First-principles data

SnSeO₅ [C2/c, #15] (under 6 GPa) was studied in optB88-vdW, where its hole mass (harmonic mean over directions) equals 2.942 m_e.

Rb₂GeClBr₃ [Immm, #71] (constrained to the Cs₂GeClBr₃ lattice) was studied in DFT-r2SCAN, where its onset of strong absorption (10 per μm) equals 2.001 eV, its refractive index at 589 nm equals 2.233, its refractive index at 193 nm equals 1.484 and its extinction coefficient at 193 nm equals 0.479.

Within DFT-r2SCAN, PtNi₈ [I4/mmm, #139] is found to have a net moment of 0.71 μB/atom.

Within DFT-r2SCAN, TiRuNi₃Co₃ [Amm2, #38] (constrained to the TiRuNi₃Al₃ lattice) (remark: doubtful: the cell isn't fully relaxed) is found to have a calculated band gap of 0.00 eV.

HfAu₅ [Cmmm, #65] was studied in DFT-HSE06 (remark: doubtful: it includes the strain energy of another functional's geometry), where its energy of formation equals -0.25 eV/atom.

Within DFT-PBEsol, LuBiO₄ [I4₁/a, #88] is found to have a volume of 12.6 Å³/atom.

Within DFT-PBEsol, Pd₃Pt₃Ge₈ [P2/m, #10] is found to have a volume of 17.3 Å³/atom.

Within SG4, Al₂Si₂TeSe [P2/m, #10] (remark: doubtful: it includes the strain energy of another functional's geometry) is found to have an energy of formation of -0.29 eV/atom.

FeCoPd₆ [P4/mmm, #123] ((001)-plane biaxial strain: -1.5%) was studied in DFT-PBEsol, where its energy relative to the unstrained cell equals 4.237 meV/atom and its mean in-plane stress, positive in tension equals -3.468 GPa.

KInF₃ [R3, #146] was studied in DFT-r2SCAN, where its energy of formation equals -2.70 eV/atom.

BaSrGeS₄ [P2₁/m, #11] was studied in rVV10, where its calculated band gap equals 2.51 eV.

Heusler MnCo₂Si ((111)-plane biaxial strain: -1%) was studied in DFT-r2SCAN, where its net moment equals 1.25 μB/atom. In the lab, unstrained MnCo2Si (L2_1 full Heusler, Fm-3m) shows a saturation moment per atom of 1.268 μB (4 K, neutron diffraction).